r2SCAN+rVV10 run on CdBiSb (P3m1, No. 156) finished: Cd 4d PDOS at EF (states/eV/Cd atom) = 0.007, Bi 6s PDOS at EF (states/eV/Bi atom) = 0.032, Bi 6p PDOS at EF (states/eV/Bi atom) = 0.46, Sb 5s PDOS at EF (states/eV/Sb atom) = 0.043, Sb 5p PDOS at EF (states/eV/Sb atom) = 0.47
r2SCAN with spin–orbit coupling run on Bi2MgSe4 (Fd-3m, No. 227) finished: valence-band spin-splitting energy = 0.00 meV, spin-splitting coefficient αVB = 0.00 eV Å, SOC-induced conduction-band spin splitting = 0.00 meV, conduction-band spin-splitting coefficient α = 0.00 eV Å
HSE06 hybrid DFT run on BaY3(BO3)4 (R32, No. 155) finished: calculated spin-resolved band gap (one channel) = 6.78 eV
r2SCAN meta-GGA run on BaGaPO (P3m1, No. 156) finished: calculated change in the smallest direct energy gap per unit volumetric strain = -5.29 eV, incompressibility K = 66.2 GPa
r2SCAN+rVV10 run on C3H5N13O2 (C2/c, No. 15) finished: electron occupation of the 2p subshell per carbon atom = 1.9, centre of gravity of the occupied C 2p states with respect to the top of the valence band = -5.85 eV, electron occupation of the 1s subshell per hydrogen atom = 0.4, centre of gravity of the occupied H 1s states with respect to the top of the valence band = -8.21 eV, electron occupation of the 2p subshell per oxygen atom = 4.5, centre of gravity of the occupied O 2p states with respect to the top of the valence band = -3.86 eV
HSE06 hybrid DFT run on La3ZnN3 (P4/mmm, No. 123) finished: calculated Eg = 0.00 eV
r2SCAN meta-GGA run on Mn9Co4Ga11 (Cm, No. 8) finished: average partial charge on manganese by Bader partitioning = 0.40 e, average partial charge on cobalt by Bader partitioning = -0.47 e, average partial charge on gallium by Bader partitioning = -0.16 e
r2SCAN+rVV10 run on (I2)(AsF6) (C2/m, No. 12) finished: electron effective mass me* along the b direction = 6.1 mₑ
r2SCAN+U run on CoSn2F11 (Ibam, No. 72) finished: absolute local spin moment on Co including SOC = 3.11 μB
r2SCAN meta-GGA run on MnGaGe (P4/nmm, No. 129) finished: R at λ = 450 nm = 51 %, R at λ = 550 nm = 50 %, R at λ = 633 nm = 52 %, R at λ = 650 nm = 53 %
HSE06 hybrid DFT run on MgMn3Te4 (P-4m2, No. 115) finished: calculated Eg = 2.97 eV
r2SCAN meta-GGA run on Sc4AgGa3 (P4/mmm, No. 123) finished: Im ε_inter at ħω = 3 eV = 13, Im ε_inter at ħω = 5 eV = 8.6
r2SCAN meta-GGA run on KYbSiS4 (P21, No. 4) finished: atomic volume = 24.7 Å^3/atom; vs measured: volume 24.10 Å³/atom (298 K, diffraction)
r2SCAN meta-GGA run on Y3Ir2PdAl3 (P-62m, No. 189) finished: DOS at the Fermi level = 0.52 per eV per atom
r2SCAN meta-GGA run on Mg2NbPt3Bi3 (Cc, No. 9) finished: DOS at the Fermi level (SOC included) = 0.07 per eV per atom
r2SCAN+rVV10 run on C20H24N8O6S6 (P-1, No. 2) finished: formation energy = -0.22 eV/atom
r2SCAN shifted to the HSE06 gap run on GaGeO3 (P-31m, No. 162) finished: lowest photon energy with direct absorption coefficient α_dir ≥ 1 μm⁻¹ = 4.07 eV, calculated E_onset − Eg = 0.14 eV, lowest photon energy with direct absorption coefficient α_dir ≥ 10 μm⁻¹ = 5.25 eV, α at 589 nm (direct transitions only) = 0.00 per μm, theoretical maximum power conversion efficiency of a 0.5 μm thick solar cell from direct absorption = 0.0 %
r2SCAN meta-GGA run on Ba2AgUO6 (C2/m) finished: separation of the two highest valence bands in the VBM spin channel = 0.38 eV
r2SCAN+rVV10 shifted to the HSE06 gap run on Li3CeTe3 (R-3) finished: n⊥c (λ = 589 nm) = 2.30, real part of the refractive index for E ∥ c at 589 nm = 2.31
r2SCAN+rVV10 run on CsAgNpSe3 (Cmcm, No. 63) finished: electron effective mass along [100] = 2.8 mₑ, electron effective mass me* along the c direction = 3.3 mₑ, electron effective mass me* along the b direction = 38 mₑ
r2SCAN with spin–orbit coupling run on C21H14F2OS (P21, No. 4) finished: valence-band spin-splitting energy = 1 meV, SOC-induced conduction-band spin splitting = 0.00 meV
r2SCAN+rVV10 run on CsKCdCl4 (P21/m, No. 11) finished: average partial charge on cesium by Bader partitioning = 0.88 e, average partial charge on potassium by Bader partitioning = 0.87 e, average partial charge on cadmium by Bader partitioning = 1.12 e, average partial charge on chlorine by Bader partitioning = -0.72 e
HSE06 hybrid DFT run on inverse spinel NiFe2O4 (Imma, No. 74) finished: calculated minimum vertical gap between the valence and conduction bands = 3.11 eV
r2SCAN+rVV10 run on Fr2LiCmI6 (Fm-3m, No. 225) finished: convex hull distance ΔE_hull = 0.0 meV per atom, crystallographic density Dx = 5.64 g/cc, net magnetic moment = 0.00 μB per formula unit, energy of formation including the spin-orbit interaction = -1.598 eV/atom